{"compound": "monoclinic Mo4RbO12", "space_group": "C2/m", "method": "r2SCAN+rVV10", "G [GPa]": 30, "Young's modulus [GPa]": 76}
{"compound": "hexagonal GaEuSi", "space_group": "P63/mmc", "method": "r²SCAN", "G [GPa]": 53, "Young's modulus [GPa]": 124}
{"compound": "orthorhombic Zn3Au2Ir", "space_group": "Amm2", "method": "r²SCAN", "G [GPa]": 37, "Young's modulus [GPa]": 103}
{"compound": "tetragonal Be3Cu2S5", "space_group": "I-4m2", "method": "GGA-PBE", "G [GPa]": 41, "Young's modulus [GPa]": 107}
{"compound": "trigonal NiRb2C2", "space_group": "P-3m1", "method": "r2SCAN+rVV10", "G [GPa]": 16, "Young's modulus [GPa]": 42}
{"compound": "cubic cobaltosic oxide", "method": "r²SCAN", "G [GPa]": 90, "Young's modulus [GPa]": 238, "measured": "shear modulus = 83.7 GPa (polycrystal, 295 K, resonant ultrasound spectroscopy), Young's modulus = 219 GPa (polycrystal, 295 K, resonant ultrasound spectroscopy)"}
{"compound": "tetragonal Cd4CsAs3", "space_group": "P4/mmm", "method": "r2SCAN+rVV10", "G [GPa]": 18, "Young's modulus [GPa]": 47}
{"compound": "orthorhombic Re2W2ScB5", "space_group": "Cmcm", "method": "r²SCAN", "G [GPa]": 193, "Young's modulus [GPa]": 480}